DFT results

Calculations on HfSi2GeO8 (P-1) with DFT-PBEsol yield a lowest optical phonon at the zone centre (negative if imaginary) of 27.98 cm⁻¹, a mean electronic relative permittivity of 4.191 and a long-wavelength refractive index (mean over directions) of 2.047. With PET-OMat-S (machine-learned potential), we obtain for CdHgZn2S4 (No. 156) a shear modulus (Hill average) of 22.52 GPa, a Young's modulus (Hill average) of 59.80 GPa, an elastic constant C11 of 85.05 GPa, an elastic constant C12 of 43.55 GPa, an elastic constant C13 of 38.76 GPa and an elastic constant C33 of 110.1 GPa. With SevenNet-0 (machine-learned potential), we obtain for Al (Fm-3m) a bulk modulus of 81 GPa. As measured, it has a bulk modulus of 75.2 GPa. Calculations on HgPNI2 (No. 38) (under 4 GPa) with rev-vdW-DF2 yield a longest distance from I to its first shell of neighbours of 3.007 Å and a change in volume of -18.42 %. With DFT-PBE, we obtain for Zn6S5Te (No. 8) a lattice constant a of 20.46 Å, a lattice constant b of 3.944 Å, a lattice constant c of 6.821 Å, a density of 4.352 g/cm³, a mean distance to the nearest neighbour of 2.378 Å and a β of the conventional cell of 109.4 °. With DFT-PBE, we obtain for Pb2ZrRuO6 (No. 123) a formation energy of -1.7 eV per atom. Calculations on HfTlAlBi2 (No. 115) (-0.8% isotropic strain within the (100) plane) with DFT-PBEsol yield a volume of 31 Å³ per atom. Calculations on Sr3HfTiO7 (I4mm) with PBE0 yield a calculated band gap of 4.0 eV. Calculations on In5AlAs6 (No. 8) with DFT-PBE yield a volume of 28 Å³ per atom. Calculations on NaH2As3O9 (No. 2) (-1% isotropic strain within the (001) plane) with DFT-PBEsol yield a lattice constant a of 7.175 Å, a lattice constant b of 7.485 Å, a lattice constant c of 7.971 Å, a density of 3.763 g/cm³, a mean distance to the nearest neighbour of 1.558 Å and a shortest distance from O to its first shell of neighbours of 1.015 Å. Experiment gives NaH2As3O9 (P-1) a = 7.167, b = 7.575, c = 7.85 Å (diffraction structure determination, on the paper's own axes). With DFT-PBEsol, we obtain for bcc Nb a density of states within about 0.2 eV of the Fermi level of 1.468 states/eV per atom and a mean Fermi velocity of 5.773 10⁵ m/s. Calculations on MoTa3Co8 (No. 156) with EAM (force field) yield a shear modulus (Hill average) of 62.77 GPa, a Young's modulus (Hill average) of 169.2 GPa, an elastic constant C11 of 283.3 GPa, an elastic constant C12 of 140.7 GPa, an elastic constant C13 of 133.2 GPa and an elastic constant C33 of 290.0 GPa.